DFT results

When a neutral Zn-on-Ni antisite (site 1 of 2) in Ni6ZnSn (space group P-6m2) (24-atom cell) is calculated with HSE (remark: doubtful), the electron spin polarization in an energy window around E<sub>F</sub> is -9.63 % and the total spin magnetic moment of the cell is 7.953 Bohr magnetons.
When the (110) facet of cubic RhCoZnAl intermetallic (space group No. 216) (d<sub>slab</sub> = 8.2 Å) is calculated with r²SCAN (remark: doubtful), the electron spin polarization in an energy window around E<sub>F</sub> is -26.82 %.
When a film, in (001) orientation, of MoCoGe (molybdenum cobalt germanide) (thickness: approx. 14 Å, indexing: ordered cell, substitution: Hf for outermost Mo) is calculated with r²SCAN, the electron spin polarization in an energy window around E<sub>F</sub> is 6.50 % and the maximum spin magnetic moment on a single atom is 1.262 Bohr magnetons.
We ran GGA-PBEsol on a Ba<sub>Sr</sub> center in cubic Sr<sub>2</sub>TiRuO<sub>6</sub> (strontium titanium ruthenium oxide) (space group No. 225) (1-in-8 replacement) and found that its electron spin polarization in an energy window around E<sub>F</sub> is -47.39 %, its total spin magnetic moment of the cell is 7.987 Bohr magnetons and its maximum spin magnetic moment on a single atom is 1.139 Bohr magnetons.
We ran r²SCAN on Heusler CeCu2In (remark: doubtful) and found that its electron spin polarization in an energy window around E<sub>F</sub> is 47.83 % and its maximum spin magnetic moment on a single atom is 0.748 Bohr magnetons. When it is measured, the ordered moment is 0.4 μB (single crystal, for Ce, neutron scattering).
When a film, in (010) orientation, of Pt<sub>5</sub>Ni intermetallic (thickness of about 12 Å, with substitution of the outermost Pt by Cu) is calculated with GGA-PBEsol, the electron spin polarization in an energy window around E<sub>F</sub> is -18.99 % and the maximum spin magnetic moment on a single atom is 0.540 Bohr magnetons.
When Rh substituting for Co (next to 6 Co, 3 Ni and 3 Pd) in Co2Pd2Ni3 (space group R3m) (25% Rh) is calculated with BEEF-vdW, the electron spin polarization in an energy window around E<sub>F</sub> is -55.38 %, the total spin magnetic moment of the cell is 10.77 Bohr magnetons and the maximum spin magnetic moment on a single atom is 1.859 Bohr magnetons.
When a Fe<sub>Yb</sub><sup>×</sup> center in C15 YbFe<sub>2</sub> (24-atom simulation cell) is calculated with GGA-PBEsol, the electron spin polarization in an energy window around E<sub>F</sub> is -35.25 %, the total spin magnetic moment of the cell is 30.02 Bohr magnetons and the maximum spin magnetic moment on a single atom is 2.881 Bohr magnetons.
When Fe substituting for Co (3-fold site) in CoAg (space group P-3m1) (6.25% Fe) is calculated with r²SCAN (remark: doubtful: differences from other cells or methods may come from unequal k-meshes, smearings or other settings), the electron spin polarization in an energy window around E<sub>F</sub> is -53.10 % and the total spin magnetic moment of the cell is 31.53 Bohr magnetons.
We ran r²SCAN on a Cr<sub>V</sub> center in trigonal VWTaC<sub>3</sub> (vanadium tungsten tantalum carbide) (space group No. 156) (1-in-4 replacement) and found that its electron spin polarization in an energy window around E<sub>F</sub> is 22.07 % and its maximum spin magnetic moment on a single atom is 2.260 Bohr magnetons.
When a Ru<sub>Mn</sub> center in CuAu-I-type PtMn (1-in-16 replacement) is calculated with GGA-PBEsol, the electron spin polarization in an energy window around E<sub>F</sub> is 0.45 %, the total spin magnetic moment of the cell is 2.292 Bohr magnetons and the maximum spin magnetic moment on a single atom is 3.536 Bohr magnetons.
We ran HSE on a two-dimensional structure of rhombohedral RhMn<sub>3</sub>Te<sub>8</sub> (rhodium manganese telluride) (space group No. 166) (1 layer thick) (remark: doubtful) and found that its electron spin polarization in an energy window around E<sub>F</sub> is 50.77 %.